First-principles data

Al2PSb in R3m / PBE / theoretical direct band gap 0.377 eV
Nb3W3Zn4 in Amm2 / PBE / heat of formation 0.18 eV/atom
wurtzite AlP in P63mc, +3.38% shear strain between [11-20] and [0001] / PBEsol / strain energy 2.614 meV atom⁻¹ / shear stress 1.210 GPa
TaHf2C3 in P-3m1 / PET-MAD-S 1.6 (machine-learned potential) / bulk modulus 234 GPa
MnNi2Si in Pm-3m / PBEsol (remark: not the ground state; doubtful) / heat of formation -0.32 eV/atom
NaCl-type SrTe, -1.5% equibiaxial strain in (001) / PBEsol / hole effective mass (harmonic mean over directions) 0.318 m₀ / strain energy 5.224 meV atom⁻¹ / mean in-plane stress (negative in compression) -1.562 GPa
chalcopyrite ZnSnP2 in I-42d, +3% uniaxial strain along [001] / PBE+D3(BJ) / strain energy 4.655 meV atom⁻¹ / stress along the uniaxial loading direction (positive for tension) 2.288 GPa
YScInN3 in P-3m1, 0% unlike-species pairs, P-3m1 ordering / LDA (remark: doubtful: it includes the strain energy of another functional's geometry) / heat of formation -1.40 eV/atom
Al3B5N8 in Cm, +2% uniaxial strain along [100], other dimensions held / PBEsol+D3(BJ) / effective mass of electrons 0.41 m₀
Cu2MnSnS4 in Fmm2 / PET-OMat-S (machine-learned potential) / volume per atom 20.6 Å³/atom
rutile (TiO2) / PBE / volume per atom 10.7 Å³/atom; vs expt.: volume 10.39 Å³/atom (300 K, diffraction)
InGaP2 in P3m1 / LDA / volume per atom 22.3 Å³/atom
Te in Pm-3m, relaxed from Pm-3m / PBE+D3(BJ) / DOS near EF (about ±0.4 eV) 0.567 states/eV per atom
Sc2In2AlN5 in R3m, +1.2% equibiaxial strain in (0001) / PET-OMat-S (machine-learned potential) / volume per atom 11.7 Å³/atom
Nb2Pt3SSe9 in P3m1, lattice parameters set to V2Pt3SSe9 values / PBE+D3(BJ) / DOS near EF (about ±0.4 eV) 0.427 states/eV per atom
rutile-type SiO2, applied [110]–[001] shear of +2.25% / PBEsol (remark: doubtful: differences from other cells or methods may come from unequal k-meshes, smearings or other settings) / static εr 10.6; vs expt.: unstrained SiO2 (amorphous, fused quartz): static permittivity 3.78 (at 1 kHz)
CdZn2S2Se in P3m1, +2.4% biaxial strain in the (0001) plane, other dimensions held / PBEsol / average nearest-neighbour interatomic distance 2.420 Å / shortest center-to-vertex distance in the S coordination polyhedron 2.342 Å / maximum distance from S to its first-shell neighbors 2.532 Å
Zn2STe in P63mc, P3m1 order with 50% unlike pairs / PET-MAD-S 1.6 (machine-learned potential) / volume per atom 23.9 Å³/atom
PtFe in Pm-3m, lattice parameters set to CoFe values / PBE / DOS near EF (about ±0.2 eV) 1.318 states/eV per atom / Fermi velocity averaged over the Fermi surface 3.661 10⁵ m/s / spin polarisation near the Fermi level -43.87 % / single-crystal elastic constant C11 308.8 GPa / single-crystal elastic constant C12 479.1 GPa / single-crystal elastic constant C44 204.9 GPa
WRe in Cmmm, +2% equibiaxial strain in (100) / EAM (force field) / volume per atom 14.8 Å³/atom
K2TaNbO6 in R-3m / LDA / theoretical direct band gap 1.756 eV
Mo2SSe3, nanosheet / r2SCAN (remark: doubtful) / CBM depth below vacuum 3.91 eV
TaPF in P3m1 / PBE+rVV10L / DOS near EF (about ±0.2 eV) 0.631 states/eV per atom / Fermi velocity averaged over the Fermi surface 3.841 10⁵ m/s
monoclinic NiP2 / r2SCAN / effective mass of electrons 0.19 m₀